LDA gives the (100) surface of Pb2SSe (space group P4/nmm) (6.4 Å film) an ionization energy of 4.6 eV.
PBE gives HfN$_2$OTi (space group Cc) a volume of 12 Å³/atom.
LDA gives $\mathrm{Ga_{Si}}$ (site 5 of 5) in carborundum (space group Cm) (substituted fraction x = 1/15) a density of states within about 0.4 eV of the Fermi level of 0.063 states/eV per atom.
Experimentally, undoped Ba2O6TiZr (alloy, Pm-3m) has a band gap of 3.3 eV (diffuse reflectance). HSE03 gives $\mathrm{F_{O}}$ (next to 1 Ti) in Ba$_2$O$_6$TiZr (space group P4mm) (substituted fraction x = 1/24) a calculated widest gap near the Fermi level of 3.632 eV and a calculated gap between filled and empty levels of 0.000 eV.
HSEsol predicts that $\mathrm{N_{O}}$ in anatase-type zirconium(IV) oxide (substituted fraction x = 1/20) has a calculated gap between filled and empty levels of 2.489 eV, a net spin moment of the cell of 1 μB and a largest spin moment on one atom of 0.651 μB.
PBE gives $\mathrm{V_{N}}$[0] in trigermanium tetranitride (space group I-43d) (28-site supercell) a largest spin moment on one atom of 0.067 μB.
Measurements on AuTi (Pmma) find an ordered moment of 0.15 μB (orthorhombic Pmma, for Ti, neutron diffraction). PBEsol predicts that B19 AuTi (space group Pmma) has a density of states within about 0.2 eV of the Fermi level of 0.970 states/eV per atom, a mean Fermi velocity of 3.200 10⁵ m/s, a spin polarisation near the Fermi level of 8.34 % and a largest spin moment on one atom of 0.395 μB.
r2SCAN predicts that GaInSSe (space group R3m) has a calculated band gap of 1.1 eV.
Measurements on Te (P3121) find an electron affinity of 4.6 eV. MS2 predicts that trigonal tellurium (0001) (space group P3$_1$21) (t$_{film}$ = 5.9 Å) has an electron affinity of 5.2 eV.
LDA gives GaN$_2$Sc (11-20) (space group P3m1) (t$_{film}$ = 6.8 Å) an ionization energy of 4.8 eV.
PBEsol+D3(BJ) predicts that tetragonal germanium disulphide (110) (space group I-42d) (t$_{film}$ = 7.9 Å) (remark: doubtful: it includes the strain energy of another functional's geometry) has a surface energy of 0.8 J/m2.
PBEsol predicts that $\mathrm{V_{W}}$[0] (site 2 of 2) in MoTe$_8$W$_3$ (space group P-6m2) (36-site supercell) has a calculated gap between filled and empty levels of 0.000 eV.